{"formula": "TiTaGe2Si2", "sg": "F222, #22", "xc": "PBEsol", "atomic volume [Å³ per atom]": 14.9}
{"formula": "K2TaNbO6", "sg": "R3m, #160", "case": "-0.75% isotropic strain within the (0001) plane", "xc": "PET-OMat-S (machine-learned potential)", "E_strained − E_unstrained [meV atom⁻¹]": 1.308, "direction-averaged in-plane stress σip (positive for tension) [GPa]": -2.116}
{"formula": "MoSSe", "case": "atomically thin sheet, +1.5% in-plane uniaxial strain perpendicular to the shortest lattice vector, other dimensions fixed", "xc": "PBEsol", "remark": "doubtful", "ionization potential [eV]": 6.07}
{"formula": "Cs2AgAlCl6", "sg": "Fm-3m, #225", "xc": "r2SCAN", "atomic volume [Å³ per atom]": 26.8}
{"formula": "Fe2CoNi", "sg": "P4/mmm", "case": "-2% biaxial strain in the (001) plane", "xc": "PET-OMat-S (machine-learned potential)", "atomic volume [Å³ per atom]": 11.3}
{"formula": "MgZnO2", "sg": "C2/m, #12", "case": "ε_[001] = +1%, uniaxial", "xc": "PBEsol", "atomic volume [Å³ per atom]": 9.6}
{"formula": "Ba2NbSnO6", "sg": "P4/mmm, #123", "xc": "r2SCAN", "D(E) averaged from about 0.2 eV below to about 0.2 eV above EF [states/eV per atom]": 0.375}
{"formula": "Cd10SSe9", "sg": "Cm, #8", "case": "+1.5% [010]/[100] shear strain", "xc": "r2SCAN", "electron effective mass m* [m0]": 0.10}
{"formula": "calcite (CaCO3)", "case": "pressure: 2 GPa", "xc": "r2SCAN", "atomic volume [Å³ per atom]": 12.0, "experiment": "CaCO3 (R-3c) at ambient pressure: volume 12.25 Å³/atom (295 K, diffraction)"}
{"formula": "HfVTiN3", "sg": "P-3m1", "case": "P-3m1 order with 33% unlike pairs", "xc": "PBEsol", "atomic volume [Å³ per atom]": 9.7}
{"formula": "Nb3CN2", "sg": "C2/m, #12", "xc": "LDA", "D(E) averaged from about 0.4 eV below to about 0.4 eV above EF [states/eV per atom]": 0.429}
{"formula": "Ta2O5", "sg": "Cmmm, #65", "xc": "MACE-MPA-0 (machine-learned potential)", "remark": "doubtful", "energy relative to the Pmm2 phase [meV atom⁻¹]": -42.10}
{"formula": "Cs2PdC2", "sg": "P-3m1, #164", "xc": "r2SCAN", "Hill-averaged shear modulus GH [GPa]": 12.30, "VRH Young's modulus [GPa]": 32.67, "elastic stiffness c11 [GPa]": 33.54, "elastic stiffness c12 [GPa]": 17.89, "elastic stiffness c13 [GPa]": 10.05}
{"formula": "Sn2SSe", "sg": "Pmn21, #31", "xc": "r²SCAN+rVV10", "D_calc [g/cm3]": 5.584, "⟨dNN⟩ [Å]": 2.688, "unit-cell parameter a [Å]": 4.038, "unit-cell edge length b [Å]": 11.34, "lattice parameter c [Å]": 4.525, "Sn-site bond length averaged over the 3 nearest neighbours [Å]": 2.703}
{"formula": "Hf2Zr2TiN5", "sg": "Immm, #71", "case": "-2% isotropic strain within the (010) plane", "xc": "r2SCAN", "D(E) averaged from about 0.2 eV below to about 0.2 eV above EF [states/eV per atom]": 0.314, "E_strained − E_unstrained [meV atom⁻¹]": 19.40, "direction-averaged in-plane stress σip (positive for tension) [GPa]": -14.22}
{"formula": "B2AsSb", "sg": "P-4m2, #115", "case": "-1% isotropic strain within the (001) plane", "xc": "WC", "softest optical mode frequency at q = 0 (negative if unstable) [cm^-1]": 152.3}
{"formula": "In5Sb4Bi", "sg": "R3m, #160", "case": "+2.4% isotropic strain within the (0001) plane", "xc": "PBEsol", "unit-cell parameter a [Å]": 4.755, "lattice parameter c [Å]": 55.85, "D_calc [g/cm3]": 5.785, "⟨dNN⟩ [Å]": 2.844, "shortest In–X distance (X in the first shell) [Å]": 2.830, "distance from In to its farthest first-shell neighbor [Å]": 2.908}
{"formula": "hexagonal WSi2", "xc": "PET-OMAD-S (machine-learned potential)", "atomic volume [Å³ per atom]": 13.3, "experiment": "WSi2 (I4/mmm): volume 13.48 Å³/atom (diffraction)"}
{"formula": "InGaS2", "case": "atomically thin sheet", "xc": "PBE", "calculated energy band gap [eV]": 2.11}
{"formula": "Mg2Zn3S4Se", "sg": "R3m", "xc": "PET-MAD-S 1.6 (machine-learned potential)", "remark": "without LO-TO splitting", "highest phonon wavenumber at q = 0 (without LO–TO splitting) [cm^-1]": 401}
{"formula": "Ba2ScSbO6", "sg": "P4/mmm, #123", "case": "P4/mmm site ordering, fraction of unlike pairs = 33%", "xc": "MACE-MPA-0 (machine-learned potential)", "atomic volume [Å³ per atom]": 14.5}
{"formula": "SnPb2CGe2", "sg": "P3m1", "xc": "r2SCAN", "D(E) averaged from about 0.2 eV below to about 0.2 eV above EF [states/eV per atom]": 0.381}
{"formula": "HfZr3S8", "sg": "I-42m", "xc": "r2SCAN", "electron effective mass m* [m0]": 0.33}
{"formula": "BaGa2As2", "sg": "P21/c, #14", "case": "(001) biaxial strain, ε∥ = +2.4%, ε⊥ = 0", "xc": "PBE+D3(BJ)", "calculated smallest direct gap [eV]": 1.191}
{"formula": "Si4Ge3Sn", "sg": "Cm", "case": "+1.6% uniaxial strain along [010]", "xc": "PET-MAD-S 1.6 (machine-learned potential)", "E_strained − E_unstrained [meV atom⁻¹]": 2.014, "σ_uniaxial (tensile > 0) [GPa]": 1.751}
{"formula": "NaBaFeO3", "sg": "Cmce, #64", "xc": "PBE+U", "unit-cell parameter a [Å]": 5.849, "unit-cell edge length b [Å]": 11.32, "lattice parameter c [Å]": 12.90}
{"formula": "NiRu", "sg": "R-3m", "xc": "MACE-MPA-0 (machine-learned potential)", "atomic volume [Å³ per atom]": 12.6}
{"formula": "Sr2CaO3", "sg": "P-3m1, #164", "case": "+1.2% isotropic strain within the (0001) plane", "xc": "revPBE+D3", "calculated smallest direct gap [eV]": 3.605}
{"formula": "In2GaAl2P5", "sg": "R3m, #160", "case": "-0.5% isotropic strain within the (10-10) plane", "xc": "PET-MAD-S 1.6+D3(BJ) (machine-learned potential)", "E_strained − E_unstrained [meV atom⁻¹]": 0.472, "direction-averaged in-plane stress σip (positive for tension) [GPa]": -0.709}
{"formula": "As2S3", "case": "sheet, +2% uniaxial strain in its plane, at right angles to a shortest lattice vector, other dimensions held", "xc": "PET-MAD-S 1.6 (machine-learned potential)", "remark": "doubtful: it relaxed to a cell whose proportions differ from the given one's by over 8%; without LO-TO splitting", "highest phonon wavenumber at q = 0 (without LO–TO splitting) [cm^-1]": 391}
{"formula": "vacancy-ordered double perovskite Cs2SnBr6", "sg": "Fm-3m, #225", "xc": "HSEsol", "calculated smallest direct gap [eV]": 2.438}
{"formula": "WMo3O12", "sg": "Pm, #6", "xc": "PBE", "remark": "doubtful: it includes the strain energy of another functional's geometry", "heat of formation [eV atom⁻¹]": -1.91}